formula, symmetry, case, expt., functional, remark, result
PtNi3, R-3m, -, -, r²SCAN, -, density of states within about 0.2 eV of the Fermi energy 0.916 states/eV per atom; avg. Fermi velocity vF 3.728 10⁵ m/s; near-EF spin polarization -65.98 %; maximum site-projected spin moment 0.896 Bohr magnetons
MgAg2Zn, Fm-3m, "(110) surface, 6.8 Å film", -, r2SCAN+SOC, -, E_vac − EF 4.3 eV
Y4AuCu2Zn(10-10), R-3m, 7.1 Å film, -, r²SCAN, -, average nearest-neighbor distance 2.898 Å; geometric slab thickness excluding atomic radii 5.659 Å; minimum atomic pair distance r_min 2.758 Å
PbZrO3, R-3c, -, "PbZrO3 (Pbam): volume 14.27 Å³/atom (100 K, diffraction)", HSE, -, average volume per atom 14 A^3/atom
Li2TaNbO6, Pmm2, "F substituting for O (next to 1 Nb), 1 in 18", -, GGA-PBEsol, -, calculated largest spacing between adjacent energy levels near the Fermi level 1.866 eV; calculated energy of the lowest unoccupied state relative to the highest occupied state 0.000 eV
K4Hf5O12, P-3m1, "neutral missing O atom (3-fold site), 42-atom cell, from the pure elements", -, MACE-MPA-0 (machine-learned potential), -, formation energy 6.0 eV
Ni3Ag5, Cmmm, -, -, r²SCAN, -, density of states within about 0.4 eV of the Fermi energy 0.951 states/eV per atom; near-EF spin polarization -53.68 %; G_VRH 35.54 GPa; Young's modulus (Voigt–Reuss–Hill average) 97.60 GPa; maximum site-projected spin moment 0.532 Bohr magnetons; Poisson's ratio (Voigt–Reuss–Hill average) 0.373
InAt3, C2/m, -, -, HSE06+D3, -, average volume per atom 44 A^3/atom
Rh3Zn2Al(010), Cmmm, 12.6 Å film, -, GGA-PBEsol, -, density of states within about 0.2 eV of the Fermi energy 0.464 states/eV per atom
D019 Ti3Sn, P63/mmc, "Ag substituting for Sn, 25% Ag", -, LDA, "doubtful: the average over energy may be far from the value at the Fermi level itself, and can even change the other way", density of states within about 0.4 eV of the Fermi energy 1.196 states/eV per atom
ordered MoS1.5Te0.5, P2/m, -, -, PET-OMat-S+D3(BJ) (machine-learned potential), -, bulk modulus B 56 GPa
Ta8Mo, I4/mmm, -, -, vdW-DF-C09, -, density of states within about 0.2 eV of the Fermi energy 1.189 states/eV per atom
MnCr2TiSe6, R3, -, -, HSE, -, calculated largest spacing between adjacent energy levels near the Fermi level 0.523 eV; calculated energy of the lowest unoccupied state relative to the highest occupied state 0.523 eV; maximum site-projected spin moment 4.393 Bohr magnetons
Sr2CoNbO6, Fm-3m, "neutral Nb-on-Co antisite, 40-atom cell", -, GGA-PBEsol, -, net spin magnetization integrated over the cell 2 Bohr magnetons; maximum site-projected spin moment 0.596 Bohr magnetons
Zn3SeTe2, Cc, -, -, GGA-PBEsol, -, average volume per atom 26 A^3/atom
radium telluride, Fm-3m, -, -, N12-SX, -, calculated bandgap 2.6 eV